DFT results

- WIr8 (I4/mmm): DFT-PBEsol electronic density of states near the Fermi level (within about 0.2 eV) 0.760 states/eV per atom, shear modulus (VRH average) 236.8 GPa, Young's modulus (Voigt–Reuss–Hill average) 588.3 GPa, elastic stiffness coefficient c11 717.9 GPa, elastic stiffness coefficient c12 155.4 GPa, elastic stiffness coefficient c13 263.0 GPa
- Lu6TeSSe (Cm): PET-OMat-S (machine-learned potential) compression modulus 50 GPa
- CoNi2Pd3 (R32): DFT-r2SCAN magnetic moment 0.76 μB per atom
- PbNbS3 (Pm-3m): LDA (VWN) electronic density of states near the Fermi level (within about 0.2 eV) 0.395 states/eV per atom
- Ti6TaAl5 (P2/m): AM05 electronic density of states near the Fermi level (within about 0.4 eV) 0.852 states/eV per atom
- Ga7P2As3Sb2 (Cm), 0.5 GPa: DFT-PBEsol median of the optical transition energies 3.559 eV
- Rb2MgCl2Br2 (I4/mmm): DFT-PBEsol a-axis lattice constant 4.995 Å, c 16.85 Å, crystal density 3.365 g/cm3, average nearest-neighbor distance 2.807 Å
- Mo7Ni (P2/m): DFT-PBEsol average Mo-site bond length (8 nearest neighbors) 2.681 Å
- C6H4ClNO (P21), (100)-plane biaxial strain: -2%: DD-r2SCANH calculated band-gap energy 3.13 eV
- YScO4 (Cm), (001)-plane biaxial strain: -1%: SevenNet-0 (machine-learned potential) E_strain 1.528 meV atom⁻¹, half-trace of the in-plane stress tensor (compression negative) -2.064 GPa
- C6F4S4 (P21/c): rVV10 lowest zone-centre optic mode frequency (negative when imaginary) 38.98 cm⁻¹
- SrY2H8 (P4/mmm): DFT-PBEsol (remark: without LO-TO splitting) highest phonon wavenumber at q = 0 (without LO–TO splitting) 1310 cm⁻¹
- ScHI2 (R3m): mBJ calculated band-gap energy 2.52 eV
- C20H20AsF6O4S12 (P-1), 4 GPa: rVV10 electronic density of states near the Fermi level (within about 0.4 eV) 0.065 states/eV per atom
- CoCuIn (I4mm), at 4 GPa: DFT-r2SCAN electronic density of states near the Fermi level (within about 0.2 eV) 0.493 states/eV per atom, Fermi velocity averaged over the Fermi surface 3.867 10⁵ m/s
- Cs2PdTeO6 (P-3m1): PET-OMAD-S (machine-learned potential) (remark: without LO-TO splitting) highest phonon wavenumber at q = 0 (without LO–TO splitting) 679 cm⁻¹
- Ba2CuP2 (Cmc21), +1.5% shear deformation between [100] and [001]: optB88-vdW electronic density of states near the Fermi level (within about 0.2 eV) 0.615 states/eV per atom
- Mn2Co5Pt (P4mm), (110)-plane biaxial strain: +1%: DFT-PBEsol average volume per atom 11.8 Å3/atom
- RbScO2 (R-3m): DFT-PBEsol average volume per atom 14.4 Å3/atom; vs experiment: RbScO2 (P63/mmc): volume = 14.63 Å³/atom (diffraction)
- MgIrSn2 (Cmcm), +1.5% uniaxial strain parallel to [001]: DFT (LDA) electronic density of states near the Fermi level (within about 0.2 eV) 0.298 states/eV per atom
- MoIrCu4 (F-43m): DFT-HSE06 enthalpy of formation 0.21 eV/atom
- KRb2Ag3O6 (C2/m), C2/m-type order, 67% pairs of dissimilar atoms: MVS directionally averaged hole effective mass (harmonic mean) 1.705 m_e
- YWN3 (P21/m): DFT-r2SCAN average volume per atom 15.6 Å3/atom
- Sr2TiBiO6 (R-3): DFT-r2SCAN average volume per atom 13.8 Å3/atom
- CoIn (Pm-3m): DFT-PBEsol θ_D from the mean sound velocity 323.5 K
- Tl2LiMnH6 (P-3m1): DFT-PBEsol average volume per atom 11.6 Å3/atom
- Co2P (I4/mmm): DFT (LDA) average volume per atom 10.8 Å3/atom; vs experiment: Co2P (Pnma): volume = 10.92 Å³/atom (diffraction)
- Fe2Pt4SeS3 (Cm): DFT-r2SCAN electronic density of states near the Fermi level (within about 0.2 eV) 0.513 states/eV per atom
- C10H7F2N3O (P-1), 1 GPa: HSE06+D3 a-axis lattice constant 4.624 Å, unit-cell edge length b 9.597 Å, c 10.30 Å, crystal density 1.690 g/cm3, average nearest-neighbor distance 1.185 Å, shortest bond length from N to its first coordination sphere 1.317 Å
- NiCo6Ge (P-6m2), (0001)-plane biaxial strain: +1.5%, cell clamped out of plane: DFT-PBEsol average nearest-neighbor distance 2.475 Å, shortest bond length from Co to its first coordination sphere 2.472 Å, longest Co bond length in the first coordination shell 2.553 Å
- HfC12 (Fm-3m): DFT-r2SCAN average volume per atom 7.1 Å3/atom
- TiIr4Cu (F-43m): MACE-MPA-0 (machine-learned potential) (remark: without LO-TO splitting) highest phonon wavenumber at q = 0 (without LO–TO splitting) 269 cm⁻¹